Calculated properties

ScPt$_2$Si$_2$ (I4/mmm, #139) was studied in MACE-MPA-0 (machine-learned potential) (remark: without LO-TO splitting), where its highest Γ-point phonon frequency equals 476 cm^-1.

Ba$_2$TiPbO$_6$ (P4/mmm, #123) was studied in PBEsol (remark: without LO-TO splitting), where its highest Γ-point phonon frequency equals 696 cm^-1.

Within rVV10, C$_8$H$_4$Cr$_2$Se$_8$P$_2$ (Cmce, #64) (remark: without LO-TO splitting) is found to have a highest Γ-point phonon frequency of 2352 cm^-1.

Ti$_2$NbCu$_6$ (P6/mmm, #191) was studied in PET-MAD-S 1.6 (machine-learned potential) (remark: without LO-TO splitting), where its highest Γ-point phonon frequency equals 270 cm^-1.

Within MACE-MPA-0 (machine-learned potential), Fe$_5$Ga$_2$Ge (I4/mmm, #139) (remark: without LO-TO splitting) is found to have a highest Γ-point phonon frequency of 241 cm^-1.

Ga$_2$SeS (R3m, #160) was studied in rev-vdW-DF2 (remark: without LO-TO splitting), where its highest Γ-point phonon frequency equals 326 cm^-1. Experiment gives GaSe0.5S0.5 (alloy, layered hexagonal, P63/mmc) a highest zone-centre phonon of 340 cm⁻¹ (Raman spectroscopy).

BaBi$_2$In$_2$O$_7$ (R32, #155) was studied in MACE-MPA-0 (machine-learned potential) (remark: without LO-TO splitting), where its highest Γ-point phonon frequency equals 692 cm^-1.

Ti$_4$CoCu$_8$Al$_3$ (P4/mmm, #123) was studied in EAM (force field) (remark: doubtful: it relaxed to a cell whose proportions differ from the given one's by over 8%; without LO-TO splitting), where its highest Γ-point phonon frequency equals 278 cm^-1.

Y$_4$Ga$_3$Sn (Pmm2, #25) was studied in PET-OMat-S (machine-learned potential) (remark: without LO-TO splitting), where its highest Γ-point phonon frequency equals 189 cm^-1.

Cs$_4$TaSb$_3$N$_8$ (P-4, #81) was studied in MACE-MPA-0 (machine-learned potential) (remark: without LO-TO splitting), where its highest Γ-point phonon frequency equals 892 cm^-1.

Within PBEsol, Co$_2$NiCu (P2$_1$/m, #11) (remark: without LO-TO splitting) is found to have a highest Γ-point phonon frequency of 301 cm^-1.

Within MACE-MPA-0 (machine-learned potential), Rh$_2$Pd$_2$SbAs (P4mm, #99) (remark: without LO-TO splitting) is found to have a highest Γ-point phonon frequency of 254 cm^-1.